DFT results

At the PBE level, K2La2BiSb [Pmm2] (2 + 2 superlattice) shows a volume of 38 Å³ per atom. At the LDA level, Zn<sub>2</sub>CdMgO<sub>4</sub> [P4/mmm] (superlattice with 1/1 periodicity) shows a volume of 10 Å³ per atom. According to EAM (force field), AgPt [Pmmn] (2 + 2 superlattice) (remark: doubtful: it relaxed to a cell whose proportions differ from the given one's by over 8%) has a volume of 16 Å³ per atom. At the rigid-ion Morse (force field) level, ZnSnO3 [R3m] shows a volume of 12 Å³ per atom. At the r2SCAN+rVV10 level, MoWSe<sub>2</sub>Te<sub>2</sub> [P3m1] shows a volume of 23 Å³ per atom. According to PBEsol, PbSnCSi [Pmm2] (superlattice with 1/1 periodicity) has a volume of 22 Å³ per atom. According to PBEsol, ordered SnS<sub>0.5</sub>Se<sub>0.5</sub> [R-3m] has a volume of 25 Å³ per atom. At the MACE-MPA-0 (machine-learned potential) level, MnCuKS<sub>2</sub> [I-4m2] shows a volume of 22 Å³ per atom. At the PBE level, NaCsTe [P4/nmm] shows a volume of 41 Å³ per atom. Experiment gives GeO2 (P42/mnm) a volume of 9.26 Å³/atom (diffraction). According to LDA, germanium dioxide [I4<sub>1</sub>/amd] has a volume of 10 Å³ per atom. According to MACE-MPA-0 (machine-learned potential), WTaSiGe [Pmm2] (superlattice with 1/1 periodicity) (remark: doubtful: it relaxed to a cell whose proportions differ from the given one's by over 8%) has a volume of 16 Å³ per atom. According to PET-OMat-S (machine-learned potential), NiPdGeSi [Pm] (1 + 1 superlattice) has a volume of 14 Å³ per atom.